Calculated properties

At the BLYP level, TlBPAs (space group R3m) shows an electronic density of states at the Fermi level N(E$_{F}$) of 0.138 states/eV per atom.

According to r2SCAN+D4, InBAs$_{2}$ (space group R3m) has a calculated bandgap energy of 0.00 eV.

According to PBE+D3(BJ), CdPbSeTe (space group Pmm2) has a calculated bandgap energy of 0.49 eV.

According to CHGNet 0.3.0 (machine-learned potential), B2 NiAl (space group Pm-3m) has an average volume per atom of 12.0 Å3/atom. Experimentally, it has a volume of 11.96 Å³/atom (diffraction).

At the DFT (PBE) level, PbSi2C3 (space group Imm2) (+2.4% uniaxial strain along [010], other dimensions held) (remark: without LO-TO splitting) shows an ω$_{max}$(Γ) of 772 1/cm.

At the DFT (PBEsol) level, ordered ZnS$_{0.5}$Se$_{0.5}$ (space group Cm) (+1% (100) biaxial strain) shows a conduction-band effective mass of 0.13 m0.

At the PET-MAD-S 1.6 (machine-learned potential) level, B$_{3}$PAs$_{2}$ (space group Imm2) (+2.4% (100) biaxial strain) shows an E(ε) − E(0) of 16.11 meV per atom and a mean in-plane stress σ$_{∥}$ (positive = tensile) of 7.950 GPa.

At the HSE06@PBE level, NbKO$_{2}$S (space group P4mm) shows a calculated minimum direct energy gap of 3.182 eV.

According to rev-vdW-DF2, IrPtP2F2 (space group P3m1) (at 1.5 GPa) has a lattice constant a of 3.383 Å, a lattice parameter c of 9.667 Å, a ρ$_{calc}$ of 8.445 g/cm3 and a nearest-neighbor distance averaged over all atoms of 2.301 Å.

According to DFT (PBEsol), HfAl$_{2}$CaO$_{6}$ (space group P4/mmm) (remark: doubtful) has a directionally averaged hole effective mass (harmonic mean) of 0.802 m0.

According to MACE-MPA-0 (machine-learned potential), RbCs$_{3}$ClI$_{3}$ (space group R$\bar{3}$m) (-2% (10$\bar{1}$0) biaxial strain) has an E(ε) − E(0) of 2.357 meV per atom and a mean in-plane stress σ$_{∥}$ (positive = tensile) of -0.415 GPa.

At the PET-OMat-S (machine-learned potential) level, GaInBi$_{2}$O$_{6}$ (space group P$\bar{6}$m2) shows an average volume per atom of 14.8 Å3/atom.